First-principles data

GAM run on rhombohedral Al2MnO6Sn (R3, No. 146) finished: volume = 10 Å³ per atom
PET-OMat-S (machine-learned potential) run on rhombohedral AsLa4Se3 (R-3m, No. 166) (remark: without LO-TO splitting) finished: top optical phonon = 174 cm⁻¹
BEEF-vdW run on rhombohedral Ag3Ca2Ga (R-3m, No. 166) finished: volume = 23 Å³ per atom
r²SCAN run on tetragonal NiRuW2 (P4/mmm, No. 123) finished: volume = 14 Å³ per atom
SevenNet-0 (machine-learned potential) run on cubic Pb2ScNbO6 (Fm-3m) finished: volume = 14 Å³ per atom
HSE run on tetragonal AgCuIn2Te4 (I-4, No. 82) (remark: doubtful: it includes the strain energy of another functional's geometry) finished: energy of formation = -0.4 eV per atom
r²SCAN run on rhombohedral MnV4 (R-3m, No. 166) finished: density = 6.845 g/cm³, mean distance to the nearest neighbour = 2.489 Å, lattice constant a = 4.092 Å, lattice constant c = 12.98 Å, mean distance from the Mn site to its 8 nearest neighbours = 2.507 Å
PET-MAD-S 1.6 (machine-learned potential) run on hexagonal NbS (P-6m2, No. 187), (10-10) in-plane biaxial strain of -1% finished: energy relative to the unstrained cell = 2.992 meV/atom, mean in-plane stress, positive in tension = -3.073 GPa
r²SCAN0 run on tetragonal Ba2CuO7Si2 (P-421m, No. 113), pressure: 2 GPa finished: largest spin moment on one atom = 0.821 μB
PET-OMat-S (machine-learned potential) run on tetragonal CoTi5 (P4/mmm, No. 123) finished: elastic constant C44 = 58.96 GPa, Poisson's ratio (Hill average) = 0.329, longitudinal speed of sound in a polycrystal = 5.805 km/s, transverse speed of sound in a polycrystal = 2.930 km/s, elastic Debye temperature = 389.6 K
TM run on Na2MnF6 (P-31m), spins alternating (10-10) planes (remark: doubtful: it includes the strain energy of another functional's geometry) finished: energy relative to the ferromagnetic start = -3.36 meV per Mn atom
PBEsol+D3(BJ) run on rhombohedral Al6As5Sb (R3, No. 146) finished: calculated band gap = 1.3 eV
MACE-MPA-0 (machine-learned potential) run on orthorhombic As3Ga4InSb2 (Imm2, No. 44) finished: elastic Debye temperature = 242.6 K
GGA-PBEsol run on cubic InMnNi2 (Fm-3m, No. 225) finished: net moment = 1.0 μB per atom [observed: saturation moment per atom = 1.1 μB (powder, ground-state spontaneous magnetisation)]
GGA-PBEsol run on tetragonal BrClIn2O8Sb4 (I4/mmm, No. 139) finished: volume = 15 Å³ per atom
r²SCAN run on monoclinic As4BaO16SrZr2 (C2/m, No. 12), [010]–[001] shear strain: +2.4% (remark: doubtful) finished: hole mass (harmonic mean over directions) = 4.146 m_e
PET-OMat-S (machine-learned potential) run on Fe7Co (Pmmm) finished: volume = 11 Å³ per atom
LDA run on CaMn2P2 (I4/mmm) finished: net moment = 0.4 μB per atom
GGA-PBEsol run on ScAgSi2 (P4/nmm) finished: density of states within about 0.2 eV of the Fermi level = 0.454 states/eV per atom, shear modulus (Hill average) = 54.65 GPa, Young's modulus (Hill average) = 139.0 GPa, elastic constant C11 = 166.0 GPa, elastic constant C12 = 99.84 GPa, elastic constant C13 = 60.57 GPa
vdW-DF-cx run on monoclinic TaTiW4 (C2/m, No. 12) finished: calculated band gap = 0.0 eV
r²SCAN-L run on tetragonal AgPdTi8Zn2 (I4/mmm, No. 139), +1% uniaxial deformation along [001] finished: calculated band gap = 0.0 eV
HSE06+BSE run on KCdN3O6 (R3) finished: binding energy of the lowest direct exciton = 2.988 eV, energy of the lowest bright exciton = 2.930 eV
HSE run on tetragonal AsAu2InSe4 (I-4, No. 82), lattice parameters set to Au2GaAsSe4 values finished: mean electron mass = 0.27 electron masses
HSE run on CdHfNbC (P2/m) finished: energy of formation = -0.5 eV per atom
GGA-PBEsol run on cubic AtBaKO6Sr (F-43m, No. 216) finished: volume = 16 Å³ per atom
PET-OMat-S (machine-learned potential) run on trigonal Fe5In (P-3m1, No. 164) finished: lowest optical phonon at the zone centre (negative if imaginary) = 132.0 cm⁻¹
r²SCAN run on orthorhombic AgCNS, +2% uniaxial deformation along [001], cell otherwise fixed finished: hole mass (harmonic mean over directions) = 0.978 m_e, energy relative to the unstrained cell = 0.328 meV/atom, uniaxial stress, positive in tension = 0.379 GPa
r²SCAN run on tetragonal AlInIr2Mg2Ti2 (P-4m2, No. 115), (001) in-plane biaxial strain of +0.5% finished: onset of strong absorption (10 per μm) = 1.507 eV, reflectance at 589 nm = 58.49 %, refractive index at 589 nm = 5.517, extinction coefficient at 589 nm = 3.269, refractive index at 193 nm = 1.574, extinction coefficient at 193 nm = 2.140
GGA-PBEsol run on tetragonal CGa2V6 (P4/mmm, No. 123) finished: volume = 12 Å³ per atom
N12-SX run on orthorhombic AgCNO (Cmcm, No. 63), pressure: 8 GPa finished: calculated band gap = 2.4 eV [observed: AgCNO (Cmcm) at ambient pressure: optical gap = 4.0 eV (optical)]
GGA-PBEsol run on triclinic As2Se4SnTe (P1, No. 1) finished: density = 4.982 g/cm³, mean distance to the nearest neighbour = 2.481 Å, lattice constant a = 6.312 Å, lattice constant b = 6.710 Å, lattice constant c = 6.840 Å, mean distance from the As site to its 3 nearest neighbours = 2.517 Å
PET-MAD-S 1.6+D3(BJ) (machine-learned potential) run on BiSF (P63mc), on the lattice of BiSeF finished: shear modulus (Hill average) = 11.42 GPa, Young's modulus (Hill average) = 28.39 GPa, elastic constant C11 = 89.89 GPa, elastic constant C12 = 29.31 GPa, elastic constant C13 = 12.99 GPa, elastic constant C33 = 5.47 GPa